Formula; Space group; Case; Method; Remark; Result; experiment
ordered Ga₀.₇₅Al₀.₂₅As(010) surface; Cm, no. 8; 9.9-Å-thick slab; PBEsol+D3(BJ); doubtful: it includes the strain energy of another functional's geometry; surface energy per unit area 0.92 J/m^2; -
cubic AlP; -; neutral Al monovacancy, 32-atom simulation cell; HSE06 hybrid DFT; doubtful; net μ_spin per cell 3 μB; -
monoclinic HfO₂; -; -; SevenNet-0 (machine-learned potential); -; average volume per atom 11.6 Å3/atom; volume 11.53 Å³/atom (diffraction)
ordered Si₀.₅Ge₀.₅; Imm2, no. 44; Sb-on-Ge substitution (next to 3 Ge and 1 Si), 1-in-16 substitution, -1% biaxial epitaxial strain on (001), i.e. {10-10} referred to the hexagonal parent cell; mBJ; -; "theoretical width of the largest electronic gap close to EF 0.447 eV; theoretical occupied-unoccupied gap 0.000 eV"; Si0.5Ge0.5 (alloy, amorphous): optical gap 1.45 eV (film, hydrogenated a-Si,Ge:H, about 50 at.% Ge, glow discharge, Tauc plot)
CoCu; P2/m; (001) surface, 6.1 Å film; WC; -; magnetic moment 0.84 Bohr magnetons per atom; -
wurtzite CdS; P6₃mc, no. 186; -; PBE+D3(BJ); -; average volume per atom 25.5 Å3/atom; volume 25.12 Å³/atom (diffraction)
Pt2Si; P-62m; (10-10) surface, 22.5 Å film; DFT (PBEsol); -; surface energy per unit area 1.75 J/m^2; -
SnSi₂(010) surface; Imm2, no. 44; hydrogen-terminated film, 18.6 Å thick; r2SCAN meta-GGA; -; EA 3.89 eV; -